| crystal | symmetry | system | theory | remark | result | lab value |
|---|---|---|---|---|---|---|
| KMgPO4·H2O | #7 | - | DFT (r2SCAN) | - | density 2.68 g/cm³; cohesive energy 4.72 eV/atom | - |
| Sr2CdH4F2 | I4/mmm | - | DFT (r2SCAN) | - | magnetic moment 0.00 μB/atom | - |
| MgInGaSnP4 | #82 | - | ensemble Monte Carlo (on r²SCAN's valleys corrected by HSE06) | - | mean velocity of electrons over their first 50 nm at 100 kV/cm 2.83 10⁷ cm/s; drift velocity of electrons at 100 kV/cm 0.87 10⁷ cm/s | - |
| Cd3Zn17O20 (cadmium zinc oxide) | #25 | - | PBE0 | - | formation energy -1.45 eV/atom | - |
| AcC2 | I4/mmm | - | r²SCAN, quasi-harmonic to first order | - | mean linear thermal expansion at 300 K by r2SCAN 9.5 10⁻⁶/K; mean linear thermal expansion from 300 to 1000 K by r2SCAN 10.3 10⁻⁶/K; mean Grüneisen parameter at 300 K by r2SCAN 1.38; thermal pressure coefficient at 300 K by r2SCAN 2.39 MPa/K | - |
| Sr3Mg6Sn2Si3 | P63/m | (11-20) surface | DFT (r2SCAN) | may be polar | surface energy 0.78 J/m2 | - |
| ScHf2N3 | P63/mmc | - | DFT (r2SCAN) | - | density 10.53 g/cm³; energy above competing phases 118 meV/atom; cohesive energy 7.11 eV/atom; states at Fermi level 0.23 per eV per atom | - |
| cubic LaGaO3 | - | - | DFT (r2SCAN) | - | bulk modulus 200 GPa | LaGaO3 (Pnma): bulk modulus = 165 GPa (second-order Birch-Murnaghan fit to published V-P data) |